DFT results

When BaVO3 (P1) is calculated with r2SCAN, the highest spin magnetic moment among all atomic sites is 1.680 μ_B.

We ran PBEsol on AlBNP (Pmm2) and found that its mean atomic volume is 11.1 A^3/atom.

When Ge5Si3 (P3m1, #156) (ε = -3.6% along [0001], all other strain components zero) is calculated with HSE06 (remark: doubtful: the step to a band edge, which was taken from another method's bands, may not hold here), the calculated E_gap is 0.53 eV.

When intermetallic AgAl (Cmmm, #65) (at p = 10 GPa) is calculated with PET-OMAD-S (machine-learned potential), the mean atomic volume is 15.1 A^3/atom. When AgAl (R-3m) at ambient pressure is measured, the volume is 17.18 Å³/atom (diffraction).

When Nb2Ta2Si3Ge (Pm, #6) is calculated with WC, the mean density of states in a window of roughly ±0.2 eV centred on EF is 0.403 states/eV per atom.

When In3GaSe4 (Pm) (-1.2% uniaxial strain along [100]) is calculated with r2SCAN+D4, the calculated lowest direct bandgap is 0.814 eV.

When cubic SnSrO3 (Pm-3m, #221) (at p = 5 GPa) is calculated with rigid-ion Morse (force field), the mean atomic volume is 13.1 A^3/atom. Experiment gives SnSrO3 (Pnma) at ambient pressure a volume of 13.07 Å³/atom (diffraction).

When tin tungsten sulfide (SnWS4) (P3m1, #156) is calculated with SCAN (remark: doubtful: it includes the strain energy of another functional's geometry), the enthalpy of formation is -0.39 eV atom⁻¹.

When potassium mercury tin chloride (K2HgSnCl6) (P4/mmm, #123) is calculated with PBEsol, the mean density of states in a window of roughly ±0.2 eV centred on EF is 0.079 states/eV per atom.

When intermetallic TaW2 (Fmmm, #69) (ε = +1.5% along [010], all other strain components zero) is calculated with PBEsol, the mean density of states in a window of roughly ±0.2 eV centred on EF is 0.466 states/eV per atom and the Fermi-surface average of vF is 7.410 10⁵ m/s.

We ran PET-OMAD-S (machine-learned potential) on InGa2PBi2 (I-4m2, #119) (+3% equibiaxial strain in (001)) and found that its mean atomic volume is 29.8 A^3/atom.

We ran LDA on Zn6CdSe2Te5 (R3m, #160) (remark: doubtful: the gap is so narrow that the bands may be crossed or inverted) and found that its calculated lowest direct bandgap is 0.144 eV.

When Cu2FBr (Pmmn, #59) is calculated with PBE+D3 (remark: doubtful), the mean density of states in a window of roughly ±0.2 eV centred on EF is 0.116 states/eV per atom.

We ran r2SCAN+rVV10 on GaBN2 (P-62m, #189) (at p = 0.5 GPa) and found that its average electron effective mass is 0.39 m_0.

When intermetallic Ti3Ga (Fm-3m, #225) is calculated with PET-OMat-S (machine-learned potential), the mean atomic volume is 16.5 A^3/atom. Experimentally, Ti3Ga (P63/mmc) has a volume of 16.54 Å³/atom (diffraction).

We ran PBEsol on intermetallic TaZn2 (Fd-3m, #227) (lattice fixed to that of HfZn2) and found that its mean density of states in a window of roughly ±0.2 eV centred on EF is 0.456 states/eV per atom.